Calculated properties

BiCa2K2As (P4mm), (001)-plane biaxial strain: +1.5% by DD-r²SCANH -> theoretical direct band gap 2.223 eV
caesium iodate (R3m) by r2SCAN -> atomic volume 21 Å³/atom [experiment: volume = 20.37 Å³/atom (296 K, diffraction)]
vanadium monophosphide (Cmcm) by TM -> atomic volume 12 Å³/atom [experiment: VP (P63/mmc): volume = 13.62 Å³/atom (diffraction)]
KNbO3 (Amm2), +3.38% shear strain between [001] and [100] by HISS -> theoretical direct band gap 5.240 eV
Ti3Pt (Pm-3n), -1% biaxial strain in the (111) plane by HSEsol+SOC -> atomic volume 15 Å³/atom [experiment: unstrained Ti3Pt (Pm-3n): volume = 15.91 Å³/atom (diffraction)]
PtPdH6 (R-3), (10-10)-plane biaxial strain: -0.8% by PBEsol -> density of states within about 0.2 eV of the Fermi energy 0.135 states/eV per atom, energy relative to the unstrained structure 0.049 meV/atom, ⟨σ∥⟩ (tension positive) -0.393 GPa
La2ScAg3 (P4/mmm) by mBEEF -> density of states within about 0.2 eV of the Fermi energy 0.785 states/eV per atom
Zn2Au2Ba3As4 (P-3m1), uniaxial [1-100] strain of +3% by r2SCAN -> energy relative to the unstrained structure 6.098 meV/atom, tension-positive uniaxial stress 2.517 GPa
SrCaLa4In2N2 (I4/mmm), +3.6% uniaxial strain along [110] by HSE06 -> density of states within about 0.2 eV of the Fermi energy 0.241 states/eV per atom, energy relative to the unstrained structure 10.19 meV/atom, tension-positive uniaxial stress 3.313 GPa
InNa3P2O8 (C2/m) by PBEsol -> bulk modulus B 76 GPa
V2TaC2 (R-3m) by PBEsol -> frequency of the lowest Γ-point optical mode (negative values denote imaginary frequencies) 170.5 1/cm
TiYP2 (R-3m) by r²SCAN+SOC -> atomic volume 19 Å³/atom
MnCuScGe2 (I-4m2) by LDA -> density of states within about 0.2 eV of the Fermi energy 0.682 states/eV per atom, spin polarisation in the vicinity of the Fermi level 10.30 %, largest single-site spin moment (m_max) 2.165 μB
VAlGaInAs4 (Pm) by MACE-MPA-0 (machine-learned potential) -> bulk modulus B 50 GPa
CaHN (Pnma), using the SrHN cell parameters by revM06 -> theoretical direct band gap 4.593 eV
Cu2CdGeTeSe3 (Cm) by PET-OMat-S+D3(BJ) (machine-learned potential) -> bulk modulus B 60 GPa
Y4Sn2N (I4/mmm) by r2SCAN -> mass density 5.731 g/cc, mean nearest-neighbour distance 2.642 Å, unit cell dimension a 4.689 Å, c-axis lattice parameter 16.00 Å, mean bond length between the Sn site and its 9 nearest neighbours 3.281 Å
Al2Ga2InP5 (I-4m2) by GFN1-xTB (tight binding) -> frequency of the lowest Γ-point optical mode (negative values denote imaginary frequencies) 60.00 1/cm
Cd3MgS2Te2 (P3m1), at 6 GPa by HSE06 -> theoretical Eg 1.0 eV
MgCaGe (F-43m), using the CaMgSi cell parameters by r2SCAN -> mean nearest-neighbour distance 2.917 Å, mean bond length between the Ge site and its 8 nearest neighbours 2.917 Å
Pt3Se6S2 (P1) by PBEsol -> bulk modulus B 66 GPa
Ti3ZnC2 (P63/mmc) by r2SCAN -> density of states within about 0.4 eV of the Fermi energy 0.445 states/eV per atom
TiRu2HfO8 (Cmm2), using the HfZr2TiO8 cell parameters by r2SCAN -> density of states within about 0.4 eV of the Fermi energy 0.516 states/eV per atom
Ni2Mo3Ta (Fmm2) by LDA -> theoretical Eg 0.0 eV